DFT results

crystal	space group	system	method	calculated Eg [eV]	measured
AuInAt4	I-4	-	DD-RSH-CAM	2.15	-
ottemannite (Sn2S3)	Pnma	+1.5% uniaxial strain along [010]	HSE06	1.50	unstrained Sn2S3 (Pnma): band gap = 1.14 eV (powder, optical measurement)
Ge3Ga3Sb3SeS2	P31m	-1% uniaxial strain along [11-20]	HSE06+D3(BJ)	0.74	-
YSH	P-6m2	-	rMGGAC	2.35	-
ordered Cd0.5Zn0.5Rh	Fm-3m	-	LDA	0.00	-
2H-TaS2	P63/mmc	+3% uniaxial strain along [1-100], other dimensions held	HSE06+D3(BJ)	0.00	-
InGa2S2	R3m	-	PBEsol	0.00	-
Ti3Cu2	I4/mmm	-	HSE06	0.00	-
K2SiF2Cl4	C2/m	-	PBEsol	4.39	-
Ga3N2P	I-4m2	-	HISS	1.25	-
SiGe4C	P3m1	at 4.5 GPa	GFN1-xTB (tight binding)	0.00	-
ScAgGa	P-6m2	+0.75% uniaxial strain along [1-100]	PBEsol	0.00	-
In3GaAlN5	R3m	-	LDA	0.33	-
BaRhZn2	R3m	-	r2SCAN	0.00	-
ordered Sn0.25Ge0.125Si0.625	P-42m	-	PBEsol0	1.42	-
AlNbO4	I41md	+1.5% shear strain between [001] and [100]	HSE12s	4.06	-
HfPb2GeO8	Imm2	-	HSE06	1.77	-
TiVC	I-42d	-	HSE12s	0.00	-
SrPtAl	P-62m	on the lattice of CaPtAl	HSE12s	0.00	-
WPdPt	Cmcm	-	r2SCAN-L	0.00	-
Ba2SeH2	P-3m1	on the lattice of Sr2SeH2	HSE06	2.78	-
NaGaGe	P63/mmc	-	CAM-B3LYP	2.86	-
Li4RaSb2	R-3m	+1% biaxial strain in the (0001) plane, other dimensions held	revTPSS	0.60	-
PbCdSn2Se4	C2/m	+3% biaxial strain in the (010) plane	DSH+SOC	0.34	-